Simulation summary

## 1T-HfSe2, nanosheet, 4 ML
DFT-LDA results
ionization energy: 5.62 eV

## HfO2 in Pca21, (100) surface, 10.4 Å film
r2SCAN meta-GGA results
remark: doubtful: it includes the strain energy of another functional's geometry
surface formation energy: 1.58 J/m²

## (11-20) CrN surface in P-6m2, #187, 5.4 Å slab
r²SCAN+rVV10 results
DOS within ~0.2 eV of E_F: 0.730 states/eV per atom

## (10-10) LiBaBi surface in P-62m, #189, 14.5 Å slab
DFT (PBE) results
conduction band minimum below the vacuum level: 2.16 eV

## (0 1 0) CaMgC2N4 surface in C2/m, #12, 8.6 Å slab
HSE06@PBE results
ionization energy: 5.43 eV

## (1 1 0) zinc blende GaBi surface in F-43m, #216, 6.7 Å slab
r2SCAN meta-GGA results
DOS within ~0.2 eV of E_F: 0.083 states/eV per atom

## MgZn2O3 in P3m1, (11-20) surface, 6.5 Å film
HSEsol results
ionization energy: 6.83 eV

## Na5Cl4Br in C2/m, #12
DFT-LDA results
calculated widest band gap in the vicinity of the Fermi level: 3.938 eV
calculated HOMO-LUMO gap: 3.938 eV

## H2P2ZrO6 in P-3m1, #164, nanosheet, 1L nanosheet
PBE+D3(BJ) results
thickness excluding van der Waals radii: 6.104 Å
a: 5.478 Å

## Ga2Al4AsP2Sb3 in Pm, #6
PET-OMat-S (machine-learned potential) results
bulk modulus B_0: 57 GPa

## (11-20) CuCrS2 surface in R3m, #160, 5.2 Å slab
DFT (PBEsol) results
WF: 4.99 eV

## (0 1 0) CdAs surface in Pbca, #61, 7.8 Å slab
DFT (PBEsol) results
conduction band minimum below the vacuum level: 3.97 eV

## Sn2SeS3 in P-3m1, #164
HSEsol results
calculated E_gap: 1.75 eV

## ZrTi3Si8 in Cm, neutral Zr-on-Ti antisite (site 1 of 2), 24-atom cell, from the pure elements
DFT (PBE) results
remark: doubtful: it includes the strain energy of another functional's geometry
defect formation energy: 0.14 eV

## ZrSSe in R3m, sheet, 3 layers
PBE+D2 results
remark: doubtful
ionization energy: 6.23 eV

## L10 CuNi in P4/mmm, (110) surface, 5.2 Å film
PET-OMat-S (machine-learned potential) results
surface formation energy: 2.05 J/m²

## GeSb2Se2Te2, phosphorus substitutional on tellurium (PTe) (site 1 of 2) in a sheet, substitution level 1/8
r²SCAN+rVV10 results
remark: doubtful
total spin magnetic moment of the cell: 0.461 μ_B
maximum site-projected spin moment: 0.034 μ_B

## ZrSeF2 in P4/mmm, #123, antimony substitutional on zirconium (SbZr), substitution level 1/8
DFT (PBE) results
remark: doubtful
total spin magnetic moment of the cell: 0.106 μ_B
maximum site-projected spin moment: 0.023 μ_B

## CuPt-ordered InGaAs2
DFT-LDA results
volume: 24.9 Å^3/atom

## Y3Au2 in P4/mbm, #127, neutral gold vacancy defect (VAu), calculated in a cell of 30 atoms
r2SCAN meta-GGA results
DOS within ~0.4 eV of E_F: 1.062 states/eV per atom

## Pb2ZnO3 in P4mm, #99, silver substitutional on zinc (AgZn) (site 1 of 2), substitution level 1/4
r2SCAN meta-GGA results
remark: doubtful: it includes the strain energy of another functional's geometry
substitutional energy: 2.30 eV

## W2Se3Te in P3m1, #156, neutral antisite selenium on the tellurium sublattice (SeTe), pure-element reservoirs, 24-atom supercell
PET-OMAD-S (machine-learned potential) results
remark: doubtful: it includes the strain energy of another functional's geometry
defect formation energy: -0.93 eV

## CoNiSi in Pnma, (010) surface, 5.5 Å film
DFT (PBEsol) results
WF: 5.01 eV

## (1 0 0) ZrO2 surface in P42/nmc, #137, 5.4 Å slab
DFT (PBEsol) results
ionization energy: 4.75 eV

## Ti3CrN4 in P4/mmm, #123
vdW-DF2 results
DOS within ~0.4 eV of E_F: 0.427 states/eV per atom
spin polarisation near the Fermi level: 2.62 %
maximum site-projected spin moment: 2.462 μ_B

## (1 0 0) MgSiO3 surface in C2/m, #12, 15.6 Å slab
HSE06@PBE results
ionization energy: 7.96 eV

## Na in Im-3m
DFT-LDA results
volume: 33.4 Å^3/atom
experiment: volume = 37.98 Å³/atom (78 K, diffraction)

## MnPd2 in Pnma, neutral Mn-on-Pd antisite (site 1 of 2), 24-atom cell, Mn-rich
PET-OMat-S (machine-learned potential) results
defect formation energy: 0.50 eV

## Hf2ZrS5Te in Cm, #8, nanosheet, 2 ML
PBE+D3(BJ) results
remark: doubtful
WF: 5.19 eV

## HfSnSi2O8 in I-4m2, #119
DFT (PBE) results
a: 6.608 Å
unit-cell edge length c: 6.055 Å
mass per unit volume: 6.046 g/cm^3
average nearest-neighbour interatomic distance: 1.724 Å
mean Sn–neighbor distance (8 nearest neighbors): 2.214 Å

## CdZn5S4Se2 in P3m1, #156, neutral antisite selenium on the zinc sublattice (SeZn) (site 5 of 5), pure-element reservoirs, 36-atom supercell
DFT (PBE) results
defect formation energy: 3.43 eV

## (1 1 0) TiWSi4 surface in F222, #22, 8.1 Å slab
DFT (PBE) results
DOS within ~0.2 eV of E_F: 0.500 states/eV per atom